First-principles data

* NaBaP3O9 [P212121]: HSE06 theoretical direct band gap 7.38 eV
* Ca1 O4 W1 [I4_1/a, tetragonal]: LDA theoretical direct band gap 4.05 eV
* Na2WO4 [Fd-3m]: r²SCAN+rVV10 theoretical direct band gap 5.75 eV
* β-Ga2O3 [C2/m], on the r2SCAN structure: G0W0 from r²SCAN, plus r²SCAN's shift by spin-orbit coupling theoretical direct band gap 4.94 eV; vs experiment: smallest direct gap = 4.9 eV (β, ARPES)
* monoclinic Ga2S3 [Cc, monoclinic]: HSE06+D3 theoretical direct band gap 3.05 eV; vs experiment: band gap = 3.2 eV
* wolframite-type MgWO4 [P2/c, monoclinic]: HSE06 theoretical direct band gap 5.04 eV; vs experiment: band gap = 4.95 eV (77 K, excitation threshold of thermally stimulated luminescence)
* MnGeP2 [I-42d], on the r2SCAN structure: HISS theoretical direct band gap 2.69 eV
* InNbO4 [P2/c]: HSEsol theoretical direct band gap 5.06 eV
* Fe1 P1 S3 [C2/m, monoclinic]: HSE06+D3 (remark: D3 may have made this false) theoretical direct band gap 2.82 eV
* B2 TlBr: PBEsol theoretical direct band gap 1.59 eV; vs experiment: smallest direct gap = 3.05 eV (optical)
* BaFeSi4O10 [P4/ncc]: r²SCANh theoretical direct band gap 3.67 eV
* o-LiBH4: B3LYP theoretical direct band gap 8.77 eV